Computed values

Compound & Symmetry & Theory & Remark & Result & experimental value \\
\hline
Zr$_2$Nb$_3$N$_5$ & R-3m, no. 166 & PET-OMAD-S (machine-learned potential) & - & Voigt–Reuss–Hill shear modulus 126.4 GPa; isotropic Young's modulus in the Voigt–Reuss–Hill (VRH) scheme 326.9 GPa; elastic stiffness coefficient c$_{11}$ 420.1 GPa; elastic stiffness coefficient c$_{12}$ 143.2 GPa; elastic stiffness coefficient c$_{13}$ 220.6 GPa; elastic stiffness coefficient c$_{33}$ 358.1 GPa & - \\
octalithium stannate & P6$_3$cm, no. 185 & PET-MAD-S 1.6 (machine-learned potential) & - & Voigt–Reuss–Hill shear modulus 43.23 GPa; isotropic Young's modulus in the Voigt–Reuss–Hill (VRH) scheme 109.0 GPa; elastic stiffness coefficient c$_{11}$ 130.6 GPa; elastic stiffness coefficient c$_{12}$ 56.99 GPa; elastic stiffness coefficient c$_{13}$ 44.92 GPa; elastic stiffness coefficient c$_{33}$ 129.2 GPa & - \\
copper & - & WC & doubtful & Voigt–Reuss–Hill shear modulus 58.74 GPa; isotropic Young's modulus in the Voigt–Reuss–Hill (VRH) scheme 158.5 GPa; elastic stiffness coefficient c$_{11}$ 215.8 GPa; elastic stiffness coefficient c$_{12}$ 155.1 GPa; elastic stiffness coefficient c$_{44}$ 91.22 GPa; ν$_{VRH}$ 0.349 & shear modulus 46 GPa (99.90% pure), Young's modulus 120 GPa (hard drawn), C11 168 GPa (fcc, single crystal, 298 K), C12 121.4 GPa (single crystal, 300 K), C44 75.4 GPa (cubic, single crystal, 298 K), Poisson's ratio 0.35 (annealed) \\
K$_2$SbNbO$_6$ & Fm-3m, no. 225 & PBE & - & Voigt–Reuss–Hill shear modulus 113.3 GPa; isotropic Young's modulus in the Voigt–Reuss–Hill (VRH) scheme 275.8 GPa; elastic stiffness coefficient c$_{11}$ 356.6 GPa; elastic stiffness coefficient c$_{12}$ 65.83 GPa; elastic stiffness coefficient c$_{44}$ 95.77 GPa; ν$_{VRH}$ 0.218 & - \\
epsilon-FeSi-type nickel monosilicide & - & PET-OMat-S (machine-learned potential) & - & Voigt–Reuss–Hill shear modulus 39.69 GPa; isotropic Young's modulus in the Voigt–Reuss–Hill (VRH) scheme 110.9 GPa; elastic stiffness coefficient c$_{11}$ 217.9 GPa; elastic stiffness coefficient c$_{12}$ 160.3 GPa; elastic stiffness coefficient c$_{44}$ 49.20 GPa; ν$_{VRH}$ 0.397 & NiSi (Pnma): Young's modulus 132 GPa (average in polycrystalline thin film) \\
HfTiGe$_2$ & R-3m, no. 166 & PET-OMAD-S (machine-learned potential) & - & Voigt–Reuss–Hill shear modulus 52.46 GPa; isotropic Young's modulus in the Voigt–Reuss–Hill (VRH) scheme 136.6 GPa; elastic stiffness coefficient c$_{11}$ 183.0 GPa; elastic stiffness coefficient c$_{12}$ 65.64 GPa; elastic stiffness coefficient c$_{13}$ 96.78 GPa; elastic stiffness coefficient c$_{33}$ 151.7 GPa & - \\
In2AlGaSe6 & P1 & MACE-MPA-0 (machine-learned potential) & - & Voigt–Reuss–Hill shear modulus 14.52 GPa; isotropic Young's modulus in the Voigt–Reuss–Hill (VRH) scheme 36.09 GPa; ν$_{VRH}$ 0.243; longitudinal sound velocity v$_l$ (polycrystalline) 3.050 km/s; polycrystalline transverse sound velocity 1.778 km/s; Debye temperature from elastic wave velocities 191.3 K & - \\
zinc-blende SnGe & - & PBEsol & - & Voigt–Reuss–Hill shear modulus 30.70 GPa; isotropic Young's modulus in the Voigt–Reuss–Hill (VRH) scheme 77.25 GPa; elastic stiffness coefficient c$_{11}$ 82.82 GPa; elastic stiffness coefficient c$_{12}$ 38.37 GPa; elastic stiffness coefficient c$_{44}$ 38.12 GPa; ν$_{VRH}$ 0.258 & - \\
Mg$_3$CdCu$_4$O$_8$ & Amm2, no. 38 & SevenNet-0 (machine-learned potential) & - & Voigt–Reuss–Hill shear modulus 38.07 GPa; isotropic Young's modulus in the Voigt–Reuss–Hill (VRH) scheme 100.3 GPa; ν$_{VRH}$ 0.318; longitudinal sound velocity v$_l$ (polycrystalline) 5.316 km/s; polycrystalline transverse sound velocity 2.747 km/s; Debye temperature from elastic wave velocities 403.6 K & - \\
Fe$_3$Rh & R-3m, no. 166 & MACE-MPA-0 (machine-learned potential) & - & Voigt–Reuss–Hill shear modulus 72.41 GPa; isotropic Young's modulus in the Voigt–Reuss–Hill (VRH) scheme 193.1 GPa; elastic stiffness coefficient c$_{11}$ 327.3 GPa; elastic stiffness coefficient c$_{12}$ 152.5 GPa; elastic stiffness coefficient c$_{13}$ 110.3 GPa; elastic stiffness coefficient c$_{33}$ 340.1 GPa & - \\
2H-germanium & - & r2SCAN & - & Voigt–Reuss–Hill shear modulus 54.15 GPa; isotropic Young's modulus in the Voigt–Reuss–Hill (VRH) scheme 130.4 GPa; elastic stiffness coefficient c$_{11}$ 153.3 GPa; elastic stiffness coefficient c$_{12}$ 39.58 GPa; elastic stiffness coefficient c$_{13}$ 24.95 GPa; elastic stiffness coefficient c$_{33}$ 174.4 GPa & Ge (Fd-3m): shear modulus 55.3 GPa, Young's modulus 132 GPa \\
Zn5Se4Te & Imm2 & PET-OMAD-S (machine-learned potential) & - & Voigt–Reuss–Hill shear modulus 26.52 GPa; isotropic Young's modulus in the Voigt–Reuss–Hill (VRH) scheme 69.14 GPa; ν$_{VRH}$ 0.304; longitudinal sound velocity v$_l$ (polycrystalline) 4.151 km/s; polycrystalline transverse sound velocity 2.204 km/s; Debye temperature from elastic wave velocities 256.2 K & - \\